DFT results

[r2SCAN meta-GGA] GaBiSeO6 (space group P-31c): distance to the next valence band = 1.06 eV
[r²SCAN shifted to the HSE06 gap] half-Heusler PtTbSb: direct absorption at 589 nm = 24 per μm, efficiency of an ideal solar cell 0.5 μm thick by direct absorption = 25.1 %
[r2SCAN meta-GGA] In4TiSc3 (space group P4/mmm): field gradient Vzz (Ti) = 0.10 ×10²¹ V/m², field gradient's asymmetry (Ti) = 0.00, quadrupole coupling size (Ti) = 0.623 MHz, highest NQR line (Ti) = 0.133 MHz
[r2SCAN meta-GGA] Sr2BiCu3O6 (space group P4/mmm): nearest neighbours (Cu–O) = 1.79 Å, nearest neighbours (Bi–O) = 2.49 Å, nearest neighbours (Sr–O) = 2.74 Å
[r2SCAN meta-GGA] NASICON-type Hf2Na4Ge3O12: volume = 13.7 Å³/atom [experiment: volume 13.04 Å³/atom (diffraction)]
[r2SCAN meta-GGA] Ta3SnS6 (space group P63/mcm) (remark: metallic, and in good metals electrons carry most of the heat): electronic thermal conductivity by Wiedemann Franz at 300 K = 10 W/(m K), bulk over shear modulus = 1.49, longitudinal sound speed = 4.44 km/s, transverse sound speed = 2.64 km/s, mean sound speed = 2.93 km/s, Debye temperature = 315 K, minimum lattice thermal conductivity = 0.71 W/(m K)
[r2SCAN meta-GGA] AlNiMgLa (space group Cmc21): shear modulus = 39.8 GPa, Young's modulus = 99.8 GPa, Poisson ratio = 0.25, density = 5.07 g/cm³, hydrostatic bulk modulus = 67.4 GPa, universal anisotropy index = 0.37
[r²SCAN+rVV10 shifted to the HSE06 gap] C18H14ClF3O2 (space group P21): refractive index at 589 nm (along b) = 1.59, refractive index at 589 nm (at 15° from a) = 1.76, refractive index at 589 nm (at 11° from c) = 1.86
[r2SCAN meta-GGA] TaNb3Ga2B2 (space group P3m1): mean Bader basin volume (Ta) = 14.4 Å³, mean Bader basin volume (Nb) = 14.2 Å³, mean Bader basin volume (Ga) = 19.8 Å³, mean Bader basin volume (B) = 11.9 Å³
[r2SCAN meta-GGA] Sc2Rh3Zn2 (space group C2/m): colour CIELAB (L*) = 76, colour CIELAB (a*) = 3, colour CIELAB (b*) = 8, colour CIELAB (C*) = 9
[r2SCAN meta-GGA] GaSnF4 (space group C2/m), 119Sn Mössbauer spectrum: isomer shift against CaSnO3 or SnO2 (Sn) = 3.86 mm/s, quadrupole splitting (Sn) = 1.24 mm/s, field gradient Vzz (Sn) = -14.5 ×10²¹ V/m², field gradient's asymmetry (Sn) = 0.41
[r2SCAN meta-GGA] Na2Tl3OsO6 (space group C2/m), 189Os Mössbauer spectrum: isomer shift against a source of ¹⁸⁹Ir (Os) = -1.46 mm/s